According to PBEsol+U, SnCoLi2S4 in Fmm2, #42 has a highest spin magnetic moment among all atomic sites of 2.338 Bohr magnetons.
According to Vashishta (force field), zinc-blende indium(III) phosphide ((001)-plane biaxial strain: -2%) (remark: without LO-TO splitting) has a top zone-centre optical mode of 334 1/cm. Measurements on unstrained InP (zinc blende (B3), F-43m) find a highest zone-centre phonon of 306.9 cm⁻¹ (confocal micro-Raman).
According to DFT (PBE), ordered CoNiSi0.5Ge0.5 in P-6m2, #187 (under an applied pressure of 2 GPa) has a ΔV/V_0 of -0.977 %.
According to DFT (PBEsol), ordered GaTe0.5S0.5 in P4/mmm, #123 (under an applied pressure of 1 GPa) has a density of states within about 0.2 eV of the Fermi energy of 0.314 states/eV per atom and an average electron speed at the Fermi level of 9.502 10⁵ m/s.
At the DFT (PBEsol) level, rock-salt ScBi in Fm-3m (-0.5% uniaxial strain along [111]) (remark: without LO-TO splitting) shows a top zone-centre optical mode of 198 1/cm.
At the DFT-LDA level, CuPt-ordered InAlP2 in R3m shows a computed smallest valence-to-conduction band gap at the same k-point of 1.210 eV. When Al0.5In0.5P (alloy, F-43m) is measured, the smallest direct gap is 2.69 eV (film, 5 K).
At the DFT-LDA level, iron in I4/mmm, #139 (-1.6% uniaxial strain parallel to [100]) shows a computed band-gap energy of 0.0 eV. Measurements on unstrained Fe (Im-3m) find a band gap of 0 eV (a metal, no gap).
According to DFT (PBE), Ni5Fe3 in Pmm2, #25 ((001)-plane biaxial strain: +1%) has a cell volume per atom of 11 A^3/atom.
At the revPBE level, ordered In0.75Al0.25P in R3m, #160 ((0001)-plane biaxial strain: +1%) shows a computed smallest valence-to-conduction band gap at the same k-point of 1.122 eV. Experimentally, In0.75Al0.25P (alloy, P63mc) has a band gap of 2.05 eV (nanostructure, 300 K, cathodoluminescence).
According to DFT (PBEsol), L10 ZnNi (-0.5% uniaxial strain parallel to [110]) has a density of states within about 0.2 eV of the Fermi energy of 0.319 states/eV per atom.
At the DFT (PBE) level, B3 beryllium telluride shows an orientationally averaged effective hole mass (harmonic average) of 0.284 m₀.
At the GLLB-SC level, luzonite-type Al0.25Ga0.75As shows a computed smallest valence-to-conduction band gap at the same k-point of 1.470 eV. When Al0.25Ga0.75As (alloy, F-43m) is measured, the band gap is 1.81 eV (film, 300 K, direct, reflectivity).
According to DFT (PBE), CoRuSi4 in R-3m, #166 has a cell volume per atom of 14 A^3/atom.
At the HSE06@PBE level, rhenium nitride tetrachloride in I4, #79 shows a computed smallest valence-to-conduction band gap at the same k-point of 2.269 eV.
According to PBE+D3(BJ), ordered SnS1.6Se0.4 in P-3m1, #164 has a cell parameter a of 3.702 Å, a cell length c of 29.20 Å, a density ρ of 4.830 g/cc and a mean nearest-neighbour distance of 2.606 Å.
At the SevenNet-0 (machine-learned potential) level, a freestanding sheet of ordered InSe0.5S0.5 (isotropic in-plane strain of +2%) (remark: without LO-TO splitting) shows a top zone-centre optical mode of 256 1/cm.
According to rVV10, SnMgO2 in P4mm, #99 has an enthalpy of formation of -1.9 eV atom⁻¹.
At the revPBE+D3 level, a sheet of CdBi2Se4 (on the lattice of PbBi2Se4) shows a computed band-gap energy of 0.7 eV.
According to PBEsol+D3(BJ), BiSrS2F in P4/nmm, #129 has a cell volume per atom of 22 A^3/atom. Experiment gives it a volume of 22.98 Å³/atom (300 K, diffraction).
At the DFT (PBE) level, InAuO3 in C2/c, #15 (biaxially strained by -3% in the (010) plane, cell otherwise fixed) (remark: doubtful) shows an orientationally averaged effective hole mass (harmonic average) of 1.583 m₀.
According to r2SCAN meta-GGA, VCuCl2F in C2/m (at 3 GPa) has a highest spin magnetic moment among all atomic sites of 2.584 Bohr magnetons.
According to DFT (PBEsol), ordered In0.5GaAl0.5Se3 in R3, #146 (-2% uniaxial strain parallel to [0001]) has an elastic strain energy of 2.693 meV atom⁻¹ and a uniaxial stress σ (positive in tension) of -1.880 GPa.
At the DFT (PBE) level, ordered TaGa0.5Al0.5 in Pmmm, #47 (biaxially strained by -2.25% in the (001) plane, cell otherwise fixed) shows a density of states within about 0.2 eV of the Fermi energy of 0.384 states/eV per atom and an average electron speed at the Fermi level of 5.876 10⁵ m/s.
According to MACE-MPA-0 (machine-learned potential), cubic Pb2ScNbO6 in Fm-3m has an enthalpy of formation of -2.4 eV atom⁻¹.
According to PBE+U, Mn2Pb3Ge4O14 in P321, #150 has a magnetic moment of 0.3 Bohr magnetons per atom.
At the PET-OMAD-S (machine-learned potential) level, Ca4P2O in I4/mmm, #139 ((110)-plane biaxial strain: +2.25%) shows an elastic strain energy of 8.543 meV atom⁻¹ and a ⟨σ_∥⟩ (tension positive) of 2.767 GPa.
According to MACE-MPA-0 (machine-learned potential), Ru2TiSrSi2 in P4mm, #99 has a B_0 of 70 GPa.
According to DFT (PBE), SrPbTi2O6 in P4/mmm (-1% biaxial strain in the (001) plane) (remark: doubtful) has a m_e* of 0.64 m₀.
According to r2SCAN meta-GGA, Cr3LuLiO8 in P3m1, #156 has a magnetic moment of 0.5 Bohr magnetons per atom.
At the DFT (PBEsol) level, Nb2WMo2 in R-3m (-2% biaxial strain in the (0001) plane) shows a density of states within about 0.2 eV of the Fermi energy of 0.527 states/eV per atom and a ⟨σ_∥⟩ (tension positive) of -6.663 GPa.
According to PET-MAD-S 1.6 (machine-learned potential), AlNbTiC in P-3m1, #164 (0% unlike-species pairs, P-3m1 ordering) has a cell volume per atom of 14 A^3/atom.
According to DFT-LDA, ZnAlInO4 in R3m, #160 ((0001)-plane biaxial strain: -1%) (remark: doubtful) has an orientationally averaged effective hole mass (harmonic average) of 2.468 m₀.